When LiTiRhSn in #216 is calculated with DFT-r2SCAN, the calculated minimum vertical band gap is 1.633 eV.
We ran r2SCAN+D3(BJ) on KNaLi2Te2 in #99 and found that its calculated minimum vertical band gap is 2.679 eV.
When Zr3SSe5 in #156 (biaxially strained by +2% in the (0001) plane) is calculated with WC, the calculated minimum vertical band gap is 0.805 eV.
We ran DFT-HSE06 on antiferrodistortive strontium titanate (uniaxially strained by +1% along [100]) and found that its calculated minimum vertical band gap is 3.312 eV. In the lab, unstrained SrTiO3 (perovskite, I4/mcm) shows a band gap of 3.26 eV (single crystal, 3 K, optical absorption).
We ran DFT-HSE06 on bismuth oxytelluride in #139 (+1.6% biaxial strain in (001), no Poisson relaxation) and found that its calculated minimum vertical band gap is 1.483 eV, its E_strain is 7.019 meV/atom and its avg. in-plane stress (+ = tension) is 3.366 GPa.
We ran PBEsol0 on cesium tellurate in #139 (fixed Rb2TeO4 cell) and found that its calculated minimum vertical band gap is 4.373 eV.
When MgZn3S2Se2 in #160 (uniaxial ε_[0001] = +1%, ε⊥ = 0) is calculated with GW (G₀W₀@r2SCAN), the calculated minimum vertical band gap is 2.863 eV.
We ran DFT-HSE06 on Sn4SSeTe2 in #6 and found that its calculated minimum vertical band gap is 1.031 eV.
We ran DFT-HSE06 on BaAs3 in #12 (+1.6% biaxial strain in (001), no Poisson relaxation) (remark: doubtful) and found that its calculated minimum vertical band gap is 0.289 eV.
We ran DD-r2SCANH on Rb2YScSe4 in #10 and found that its calculated minimum vertical band gap is 3.130 eV.
We ran DFT (LDA) on BaSI in #71 and found that its calculated minimum vertical band gap is 2.085 eV.
We ran B3PW91 on BaVSbO6 in #149 and found that its calculated minimum vertical band gap is 3.397 eV.
When Th3P4-type zirconium(IV) nitride (biaxially strained by +1% in the (001) plane) is calculated with DFT (LDA), the calculated minimum vertical band gap is 0.525 eV. In the lab, unstrained Zr3N4 (cubic (c-Zr3N4), I-43d) shows a band gap of 1.6 eV.
When YAlOSe2 in #129 is calculated with DFT-HSE06, the calculated minimum vertical band gap is 2.174 eV.
When CdZn4S4Te in #160 is calculated with DFT-r2SCAN, the calculated minimum vertical band gap is 0.545 eV.
We ran DFT-HSE06 on magnesium boron nitride in #194 (+1.6% biaxial strain in (10-10), no Poisson relaxation) and found that its calculated minimum vertical band gap is 2.562 eV, its E_strain is 5.028 meV/atom and its avg. in-plane stress (+ = tension) is 3.946 GPa.
When Ge2N2O in Cmc21 (+1% uniaxial strain along [010]) is calculated with revPBE0, the calculated minimum vertical band gap is 5.338 eV.
We ran r2SCAN+D3(BJ)-ATM on BiInSb2S6 in #160 and found that its calculated minimum vertical band gap is 0.930 eV.
When LuH2O2Cl in #11 is calculated with DFT (LDA), the calculated minimum vertical band gap is 4.450 eV.
We ran LAK on In2AlAsSb2 in #119 (+4.5% biaxial strain in (001), no Poisson relaxation) and found that its calculated minimum vertical band gap is 0.185 eV.
We ran DFT-r2SCAN on ordered MgSe0.4Te0.6 in #119 (uniaxially strained by -0.8% along [001]) and found that its calculated minimum vertical band gap is 2.869 eV.
We ran B3LYP on Ga2Al3PAs4 in #160 and found that its calculated minimum vertical band gap is 2.032 eV.
We ran GW (G₀W₀@PBEsol) on Rb2PdF2Br2 in Pmm2 (on the lattice of Rb2PdF2Cl2) and found that its calculated minimum vertical band gap is 3.613 eV.
When ordered PbSe0.6Te0.4 in #71 (pressure: 1 GPa) is calculated with DFT-r2SCAN, the calculated minimum vertical band gap is 0.625 eV.
We ran evGW0@r2SCAN on ZnAlSbTe in R3m and found that its calculated minimum vertical band gap is 2.353 eV.
We ran M08-SO on LiMgH3 in #161 (applied [11-20]–[1-100] shear of +0.75%) and found that its calculated minimum vertical band gap is 8.016 eV.
When LaBi2O4Br in #123 (fixed YBi2O4Br cell) is calculated with PBE0-1/3+SOC, the calculated minimum vertical band gap is 3.964 eV.
We ran r2SCAN+D4 on sulfur dioxide in #41 (pressure: 2 GPa) and found that its calculated minimum vertical band gap is 3.460 eV.
When RbHgScF6 in P312 is calculated with SOGGA11-X, the calculated minimum vertical band gap is 7.728 eV.
When Sr4BaS5 in I4/mmm is calculated with SOGGA11, the calculated minimum vertical band gap is 2.614 eV.
We ran mTASK on Li2LaInTe4 in #10 and found that its calculated minimum vertical band gap is 0.922 eV.
When K2AuLiS2 in #12 is calculated with DFT-HSE06, the calculated minimum vertical band gap is 3.055 eV and the directional harmonic mean hole mass ⟨1/mh*⟩⁻¹ is 1.421 m_0.